Computed values

## NbTa2C2 in C2/c
HISS results
calculated band-gap energy: 0.0 eV

## Hf2MnVPt4 in Cmmm, on the lattice of Mo2MnVPt4
r²SCAN+rVV10 results
calculated band-gap energy: 0.0 eV

## Zr2Ta in Cmmm, on the lattice of TaNb2
HSE06 hybrid DFT results
calculated band-gap energy: 0.0 eV

## TaCa2RbO5 in Immm
DSH results
calculated band-gap energy: 6.3 eV

## In2GaBP4 in Pm
GW (G0W0 from HSE06) results
calculated band-gap energy: 1.3 eV

## Co5Rh in P4/mmm, on the lattice of RhCu5
r²SCAN+rVV10 results
calculated band-gap energy: 0.0 eV

## GaAlCuS3Br in Cm, +3% shear strain between [001] and [010]
TASK results
calculated band-gap energy: 2.0 eV

## Ca4GeAs in P4/mmm, on the lattice of Ca4SnAs
r²SCAN+D3(BJ) results
calculated band-gap energy: 0.0 eV

## ZrNbV4 in F-43m, +1% uniaxial strain along [111], other dimensions held
HSE06 hybrid DFT results
calculated band-gap energy: 0.0 eV

## GaMn2Cr in Fm-3m
r²SCAN+SOC results
calculated band-gap energy: 0.0 eV

## Al3InN4 in Pm, -2% biaxial strain in the (010) plane
DD-RSH-CAM results
calculated band-gap energy: 4.2 eV

## LiKS in P4/nmm
DD-r²SCANH results
calculated band-gap energy: 5.3 eV

## ZnHgBe2Te4 in P3m1
DFT (PBEsol) results
calculated band-gap energy: 0.7 eV

## Rh10ScZr in C2/m, -2.25% uniaxial strain along [100]
r2SCAN meta-GGA results
calculated band-gap energy: 0.0 eV

## CoNiCu4 in P2/m
OFR2 results
calculated band-gap energy: 0.0 eV

## CaF2 in Fm-3m, +2.25% shear strain between [001] and [110]
HSEsol results
calculated band-gap energy: 9.3 eV
expt.: unstrained CaF2 (Fm-3m): band gap = 12.0 eV

## Tl2CaI4 in C2/m, -2.4% uniaxial strain along [010]
GW (G0W0 from r²SCAN) results
calculated band-gap energy: 3.9 eV

## gupeiite (Fe3Si), -2.4% uniaxial strain along [001], other dimensions held
r2SCAN meta-GGA results
calculated band-gap energy: 0.0 eV
expt.: unstrained Fe3Si (Fm-3m): band gap = 0 eV (metallic, no gap)

## CuK4TlO2S in P4/mmm
evGW0@r²SCAN results
calculated band-gap energy: 2.4 eV

## Zn4CaO5 in C2/m
HSE06 hybrid DFT results
calculated band-gap energy: 3.2 eV

## ZnTi2N MAX phase, +2.4% uniaxial strain along [1-100]
MS0 results
calculated band-gap energy: 0.0 eV

## PtNiMnSc in F-43m
HISS results
calculated band-gap energy: 0.0 eV

## La2TeS in R3m, on the lattice of Y2TeS
HSE06 hybrid DFT results
calculated band-gap energy: 0.0 eV

## Sr2GeO4 in I4/mmm
HSEsol results
calculated band-gap energy: 4.4 eV

## chalcopyrite InAgS2 in I-42d
r²SCAN+D4 results
calculated band-gap energy: 0.8 eV
expt.: band gap = 1.87 eV (chalcopyrite, direct)

## Sn2TeSe5S in Cm
HSE06+D3(BJ) results
calculated band-gap energy: 0.6 eV

## In3Fe in P42/mnm
DFT-LDA results
calculated band-gap energy: 0.2 eV

## In3Al2As5 in R3m
HSE06 hybrid DFT results
calculated band-gap energy: 1.0 eV

## NbCo2Cu in Immm
DFT (PBEsol) results
calculated band-gap energy: 0.0 eV

## SrZn2Ge2 in C2/m
HSE12s results
calculated band-gap energy: 0.0 eV
expt.: SrZn2Ge2 (I4/mmm): band gap = 0 eV (metallic, no gap)

## CaV2O6 in C2/m, -4.5% biaxial strain in the (001) plane, other dimensions held
RS-DDH results
calculated band-gap energy: 5.4 eV

## 2H-SiC in P63mc, +4.5% shear strain between [1-100] and [11-20]
r2SCAN meta-GGA results
calculated band-gap energy: 2.4 eV
expt.: unstrained SiC (2H, P63mc): band gap = 3.3 eV (298 K, indirect, approximate)